First-principles data

CaCu2SiSe4 (I-42m, #121) by BEEF-vdW → E_f -0.69 eV atom⁻¹
CaWS4 (I41/a, #88) by r2SCAN+SOC → E_f -1.08 eV atom⁻¹
Y2ZrIn2 (Immm, #71) by DFT-PBEsol → E_f -0.33 eV atom⁻¹
ScWN3 (Ama2) by DFT-PBEsol → E_f -0.98 eV atom⁻¹
Cu2TeI6 (R-3, #148) by vdW-DF2 → E_f -0.44 eV atom⁻¹
YZnNiPb2 (I-4m2, #119) by DFT-PBEsol → E_f -0.06 eV atom⁻¹
Sc2In2GaN5 (R-3m) by DFT (r2SCAN) → E_f -0.84 eV atom⁻¹
YAgTe2 (P3m1, #156) by DFT (r2SCAN) → E_f -1.09 eV atom⁻¹
NbTiSb (P4/nmm, #129) by DFT (r2SCAN) → E_f -0.30 eV atom⁻¹
La3LuS4F4 (Imm2, #44) by DFT (LDA) (remark: doubtful: it includes the strain energy of another functional's geometry) → E_f -3.21 eV atom⁻¹
PbSn2HgTe4 (P2/m, #10) by hybrid DFT (HSE06) → E_f -0.25 eV atom⁻¹
Zr4CN3 (Cmmm) by DFT (r2SCAN) → E_f -1.80 eV atom⁻¹
ZnAc2O4 (I4/mmm, #139) by DFT-PBEsol → E_f -2.80 eV atom⁻¹
CrFe4 (I4/mmm, #139) by PET-OMat-S (machine-learned potential) → E_f 0.04 eV atom⁻¹
RuPdGa2 (Fm-3m, #225) by MACE-MPA-0 (machine-learned potential) → E_f -0.46 eV atom⁻¹
Cs2Se2O5 (P1) by WC (remark: doubtful: it includes the strain energy of another functional's geometry) → E_f -1.31 eV atom⁻¹
SrGa2SiN4 (I-42m, #121) by DFT (LDA) (remark: doubtful: it includes the strain energy of another functional's geometry) → E_f -0.93 eV atom⁻¹
chalcopyrite CuTlSe2 by hybrid DFT (HSE06) → E_f -0.33 eV atom⁻¹; vs measured: formation enthalpy -97.91 kJ/mol (298 K, EMF with Cu4RbCl3I2 solid electrolyte)
RbMgAgTe2 (I-4m2, #119) by DFT (r2SCAN) → E_f -0.92 eV atom⁻¹
Zr3PtGa5 (P-62m) by DFT-PBEsol → E_f -0.71 eV atom⁻¹
BaZn2GaGe (I-4m2, #119) by PET-MAD-S 1.6 (machine-learned potential) → E_f -0.39 eV atom⁻¹
BaSrPdAg (Amm2) by DFT (LDA) → E_f -0.39 eV atom⁻¹
BaZrN2 (P4/nmm) by DFT-PBEsol → E_f -1.45 eV atom⁻¹
In2Al4N5As (Cm, #8) by hybrid DFT (HSE06) → E_f -0.69 eV atom⁻¹